Calculated properties

NbP (P-6m2, #187)
functional: PBE
formation energy: -1.02 eV per atom

LaYTi2O6 (Pm, #6)
functional: SCAN
magnetic moment: 0.20 μB per atom

LaLuO3 (P3m1, #156)
functional: PBEsol
remark: doubtful
electron effective mass: 1.16 electron masses

CrCl3, nanosheet, on the lattice of CrBr3
functional: PBE
magnetic moment: 0.75 μB per atom

NbSiO4 (P2, #3)
functional: PBEsol
density: 2.883 g/cm³
mean distance to the nearest neighbour: 1.697 Å
lattice constant a: 5.545 Å
lattice constant b: 6.390 Å
lattice constant c: 9.031 Å
β of the conventional cell: 92.56 °

K2ZrWO6 (P4/mmm, #123)
functional: PET-MAD-S 1.6 (machine-learned potential)
lowest optical phonon at the zone centre (negative if imaginary): -247.2 cm⁻¹

3C-AlN, -2% uniaxial strain along [001]
functional: CHGNet 0.3.0+D3(BJ) (machine-learned potential)
volume: 10.4 Å³ per atom
experiment: unstrained AlN (P63mc): volume 10.43 Å³/atom (diffraction)

ordered Hf0.5Zr0.5O2 (P-4m2, #115), +1% uniaxial strain along [110]
functional: PBE
volume: 11.5 Å³ per atom